Calculations on Al$_{4}$GaAs$_{4}$P (I$\bar{4}$) with HSE06@PBE yield a calculated VBM–CBM gap of 2.10 eV.
Calculations on the (001) surface of CuAl4 (I4/m) (5.9 Å film) with DFT (PBEsol) yield a calculated VBM–CBM gap of 0.00 eV.
With PBE+D4, we obtain for GaInSb$_{2}$ (Cm) a calculated VBM–CBM gap of 0.00 eV. Experiment gives Ga0.5In0.5Sb (alloy, F-43m) a band gap of 0.43 eV.
With PBE0@PBE, we obtain for the (100) surface of HInO2 (Pmn21) (6.7 Å film) a calculated VBM–CBM gap of 4.07 eV. Experiment gives HInO2 (Pmn21) an optical gap of 3.7 eV (at an unstated temperature, by diffuse reflectance, on a powder).
With hybrid DFT (HSE06), we obtain for a sheet of Al3BN4 a calculated VBM–CBM gap of 4.03 eV.
With DFT (r2SCAN), we obtain for the (10$\bar{1}$0) surface plane of Ti$_{3}$GaBe$_{2}$ (P$\bar{3}$m1) (t$_{film}$ = 3.7 Å) a calculated VBM–CBM gap of 0.00 eV.
With PBE0@PBE, we obtain for the (010) surface plane of SnGeO$_{4}$ (P2$_{1}$/c) (t$_{film}$ = 7.0 Å) a calculated VBM–CBM gap of 3.87 eV.
Calculations on a two-dimensional (2D) nanosheet of CuSe (copper monoselenide) (Pmmn) (2-layer slab) with DFT-LDA yield a calculated VBM–CBM gap of 0.00 eV.